DFT results

With PBE, we obtain for cubic Laves phase Ir$_2$Y (remark: doubtful: it includes the strain energy of another functional's geometry) a formation energy per atom of -0.77 eV/atom. When it is measured, the formation enthalpy is -178 kJ/mol (give or take 0.029, by direct-synthesis calorimetry).
With PET-OMAD-S (machine-learned potential), we obtain for AlInSb$_2$ (space group R3m) a formation energy per atom of -0.08 eV/atom.
With PBE, we obtain for FeHfNi (space group Imma) (m/n superlattice, m = 1, n = 1) a formation energy per atom of -0.36 eV/atom.
Calculations on orthorhombic SiS2 (space group Ibam) with r2SCAN+rVV10 (remark: doubtful: it includes the strain energy of another functional's geometry) yield a formation energy per atom of -0.81 eV/atom. In the lab, SiS2 (Ibam) shows a formation enthalpy of -250.6 kJ/mol, or -0.8658 eV/atom (298 K).